{"compound": "Li₁₁BiO₈", "space_group": "Cm, monoclinic", "system": "ISPIN = 1", "method": "r²SCAN", "ΔEf [eV/atom]": -1.84}
{"compound": "Cs₂LiP₇", "space_group": "P1, triclinic", "method": "r²SCAN", "volume [Å^3/atom]": 32.5}
{"compound": "Au2IBr", "space_group": "R3", "method": "rev-vdW-DF2", "ΔEf [eV/atom]": 0.01}
{"compound": "Tl₂CuAu₃Se₃", "space_group": "P2/c, monoclinic", "method": "r2SCAN+rVV10", "magnetic moment per atom [μ_B/atom]": 0.00}
{"compound": "La2Cu9Al8", "space_group": "R-3m", "method": "r²SCAN", "crystal density [g/cm^3]": 6.02, "cohesive energy [eV/atom]": 4.13, "DOS at EF [per eV per atom]": 0.38}
{"compound": "PbSb2O6-type MnSb₂O₆", "method": "r²SCAN", "volume [Å^3/atom]": 12.2, "measured": "volume = 12.16 Å³/atom (298 K, diffraction)"}
{"compound": "Mo2Mn4ZnAl", "space_group": "R-3m", "method": "r²SCAN", "largest site-resolved magnetic moment [μ_B]": 3.53, "saturation magnetisation μ_0M_s [T]": 1.13, "magnitude of the spin polarisation P at the Fermi energy [%]": 13, "energy of the lowest non-ferromagnetic order relative to the ferromagnetic state [meV per magnetic atom]": 48}
{"compound": "BaIn2Po4", "space_group": "I422", "system": "start: r²SCAN", "method": "G₀W₀@r2SCAN", "lowest direct QP gap from one-shot GW starting from r2SCAN [eV]": 1.64, "Eg,dir − Eg (G0W0 on r2SCAN) [eV]": 0.54}
{"compound": "Mn₂C₃N₃", "space_group": "R3̄, rhombohedral", "method": "a learned potential, which relaxed it where DFT didn't", "MLIP equilibrium volume V0 [Å^3/atom]": 12.45, "formation energy from geometry optimization with a machine learning interatomic potential alone [eV/atom]": 0.126, "energy above hull after MLIP-only relaxation [meV/atom]": 336}
{"compound": "NaBrO₄", "space_group": "Cmcm, orthorhombic", "method": "PBE", "crystal density [g/cm^3]": 2.85, "energy above the lowest-energy combination of other phases [meV/atom]": 237, "cohesive energy [eV/atom]": 2.78}
{"compound": "Ba2LaOsO6", "space_group": "R-3", "method": "HSE06", "theoretical minimum direct band gap [eV]": 2.29, "crystal density [g/cm^3]": 7.41, "energy above the lowest-energy combination of other phases [meV/atom]": -44}
{"compound": "Cs₃Bi", "space_group": "P6₃/mmc, hexagonal", "method": "PBE", "volume [Å^3/atom]": 61.0}
{"compound": "Fe₂NiIrPt", "space_group": "Cm, monoclinic", "method": "r²SCAN", "volume [Å^3/atom]": 13.2}
{"compound": "CaReO₃", "space_group": "P2₁/m, monoclinic", "method": "r²SCAN", "crystal density [g/cm^3]": 8.12, "energy above the lowest-energy combination of other phases [meV/atom]": 48, "cohesive energy [eV/atom]": 5.92}
{"compound": "LuAuGe", "space_group": "F4̄3m, cubic", "method": "r²SCAN", "crystal density [g/cm^3]": 11.28, "energy above the lowest-energy combination of other phases [meV/atom]": 40, "cohesive energy [eV/atom]": 4.66, "DOS at EF [per eV per atom]": 0.005}
{"compound": "Rh₅Be₄Ge", "space_group": "C2/m, monoclinic", "method": "r²SCAN", "magnetic moment per atom [μ_B/atom]": 0.00}